DFT results

Within PET-OMat-S (machine-learned potential), CoIn6 (space group P4/mmm) (+2% [100] uniaxial strain) is found to have a volume of 24.1 Å³/atom.
Within r2SCAN meta-GGA, MgHg5S3Te3 (space group P3m1) is found to have a volume of 30.4 Å³/atom.
Within r²SCAN+D3(BJ)-ATM, Ag5Cu3 (space group I4mm) is found to have a volume of 15.0 Å³/atom.
Li2RaGeSe4 (space group I-42m) was studied in DFT (PBEsol), where its volume equals 26.0 Å³/atom.
Fe6AlSi (space group P4/mmm) was studied in PET-OMat-S (machine-learned potential), where its volume equals 11.8 Å³/atom.
Within r2SCAN meta-GGA, TaNi3AlGa (space group Pmma) is found to have a volume of 12.5 Å³/atom.
Within PET-MAD-S 1.6 (machine-learned potential), Ti2WP2 (space group P4/mbm) is found to have a volume of 14.0 Å³/atom.
Experiment gives VPt3 (Pm-3m) a volume of 14.59 Å³/atom (diffraction). VPt3 (space group P63/mmc) was studied in r2SCAN meta-GGA, where its volume equals 14.7 Å³/atom.